{"compound": "Ge2SiC", "space_group": "R3m", "method": "revTPSS", "computed band gap [eV]": 0.00}
{"compound": "Sc₂Ge₂Te₅", "space_group": "P-3m1, No. 164", "method": "HSE03", "computed band gap [eV]": 0.90}
{"compound": "ordered In₀.₅Al₀.₅Sb", "space_group": "Cm, No. 8", "system": "-0.5% (100) biaxial strain", "method": "GGA-PBE", "density of states within about 0.2 eV of the Fermi level [states/eV per atom]": 0.435, "energy relative to the unstrained cell [meV/atom]": 0.530, "mean in-plane stress, positive in tension [GPa]": -0.463}
{"compound": "monoclinic hafnium(IV) oxide", "method": "HSE06@PBE", "computed smallest direct gap [eV]": 5.950, "lab value": "smallest direct gap 5.61 eV (monoclinic, powder, 300 K, diffuse reflectance)"}
{"compound": "manganous oxide (MnO)", "space_group": "C2/m, No. 12", "method": "GGA-PBE", "volume [Å³/atom]": 10.6, "lab value": "MnO (Fm-3m): volume 10.97 Å³/atom (diffraction)"}
{"compound": "niobium diarsenide (NbAs₂)", "space_group": "C2/m, No. 12", "system": "+0.5% axial strain in the [100] direction", "method": "GGA-PBEsol", "volume [Å³/atom]": 17.8, "lab value": "unstrained NbAs2 (C2/m): volume 18.01 Å³/atom (295 K, diffraction)"}
{"compound": "Al₃P₂As", "space_group": "Imm2, No. 44", "method": "LDA", "lattice constant a [Å]": 3.896, "lattice constant b [Å]": 11.69, "lattice constant c [Å]": 5.507, "density [g/cm³]": 2.885, "mean distance to the nearest neighbour [Å]": 2.369, "shortest distance from P to its first shell of neighbours [Å]": 2.357}
{"compound": "MnNiAl2", "space_group": "P4/mmm", "method": "r²SCAN+rVV10", "net magnetic moment [μB/atom]": 0.58, "lab value": "Ni0.5Mn0.5Al (alloy, Pm-3m): saturation moment per atom 0.385 μB (4 K, vibrating sample magnetometry)"}